* Ba3PtPd8 (R-3m): r2SCAN enthalpy of formation -0.6 eV/atom
* AlBaIrO$_{6}$ (P$\bar{3}$1m): vdW-DF (remark: doubtful: it includes the strain energy of another functional's geometry) energy relative to the P312 ordering 180.5 meV atom⁻¹
* Sc2TiNbGe2 (P-4m2): revTPSS (remark: doubtful: it includes the strain energy of another functional's geometry) enthalpy of formation -0.8 eV/atom
* Ge$_{4}$Ni$_{2}$TaZr (P4mm), +2.4% shear strain between [001] and [100]: PBEsol DOS near E$_{F}$ (about ±0.2 eV) 0.752 states/eV per atom, energy difference ΔE with respect to the unstrained lattice 2.986 meV atom⁻¹, shearing stress (τ) 2.633 GPa
* Y3FeAl5 (P-62m): HISS (remark: not the ground state) DOS near E$_{F}$ (about ±0.2 eV) 0.274 states/eV per atom, degree of spin polarisation around E$_{F}$ -4.47 %, maximum spin magnetic moment on a single atom 3.086 μB
* Fe$_{6}$NiPt (I4/mmm): AM05 DOS near E$_{F}$ (about ±0.4 eV) 1.301 states/eV per atom, degree of spin polarisation around E$_{F}$ -26.87 %, maximum spin magnetic moment on a single atom 2.492 μB
* Ni2AuIn (P4/mmm), -0.75% biaxial strain in the (100) plane: MACE-MPA-0 (machine-learned potential) energy difference ΔE with respect to the unstrained lattice 0.960 meV atom⁻¹, half-trace of the in-plane stress tensor (compression negative) -1.395 GPa
* CTe$_{2}$ (carbon ditelluride) (P6$_{3}$/mmc): rev-vdW-DF2 calculated band gap 0.0 eV
* Rb2K2HgP2 (R-3m): r2SCAN Debye temperature from elastic constants 160.0 K
* CuHgInTe$_{3}$ (Cm): LDA calculated band gap 0.0 eV
* C$_{8}$H$_{20}$Cl$_{4}$Se$_{2}$Sn (P2$_{1}$/c), at 1 GPa: r2SCAN+D3(BJ) (remark: doubtful) hole effective mass (harmonic mean over directions) 3.256 mₑ
* HfGe$_{2}$ (hafnium digermanide) (Cmcm), -1% uniaxial strain along [001]: r2SCAN cell parameter a 3.793 Å, unit-cell edge length b 15.07 Å, unit-cell edge length c 3.706 Å, crystal density 10.15 g cm⁻³, average nearest-neighbor distance ⟨d$_{NN}$⟩ 2.656 Å, distance from hafnium to the closest atom in its first coordination shell 2.747 Å [experimental value: HfGe2 (Cmcm): a = 3.815, b = 15.004, c = 3.78 Å (diffraction, on the paper's own axes)]